First-principles data

[CHGNet 0.3.0 (machine-learned potential)] spinel CdLu2S4: V/N = 24.6 Å^3/atom [experimental value: volume 23.41 Å³/atom (diffraction)]
[SevenNet-0 (machine-learned potential)] PdPt7GeSi7 in Pm, #6, uniaxially strained by +1.5% along [001]: V/N = 15.6 Å^3/atom
[PET-OMat-S+D3(BJ) (machine-learned potential)] Bi3Sb5 in R3m: V/N = 32.1 Å^3/atom
[DFT-LDA] Nb4AlN5 in R-3m: V/N = 10.0 Å^3/atom
[DFT (PBE)] Al6CuIr in P-6m2, #187: V/N = 15.6 Å^3/atom
[PBE+D3] Ba2HgGa2O6 in R-3m: V/N = 17.8 Å^3/atom
[PET-MAD-S 1.6 (machine-learned potential)] SnPbSTe in C2/m, #12, uniaxially strained by +0.5% along [010]: V/N = 29.7 Å^3/atom
[AM05] D019 GaTi3 in P63/mmc, #194, uniaxially strained by +0.75% along [11-20]: V/N = 15.8 Å^3/atom [experimental value: unstrained GaTi3 (P63/mmc): volume 16.54 Å³/atom (diffraction)]
[DFT (PBEsol)] Co5Ni4Mn in P3m1, #156, uniaxially strained by -1.5% along [1-100]: V/N = 10.3 Å^3/atom
[DFT-LDA] Co3Nb3GeSi2 in P-6, #174: V/N = 13.0 Å^3/atom
[PET-OMat-S (machine-learned potential)] AcN (actinium nitride) in P63mc, #186, +0.75% biaxial strain parallel to (0001): V/N = 25.2 Å^3/atom
[DFT (PBEsol)] Ag3SBr in Fmm2: V/N = 21.3 Å^3/atom
[r2SCAN meta-GGA] 4H-silver in P63/mmc, #194, initial space group P63/mmc: V/N = 17.3 Å^3/atom [experimental value: volume 18.04 Å³/atom (diffraction)]
[DFT (PBE)] Pb2HfNbO6 in P4/mmm: V/N = 14.0 Å^3/atom
[rVV10] PbO in P4/nmm: V/N = 20.8 Å^3/atom [experimental value: volume 19.63 Å³/atom (78 K, diffraction)]
[PBEsol+D3] ZnSiN2 in R3m, at 3 GPa: V/N = 10.2 Å^3/atom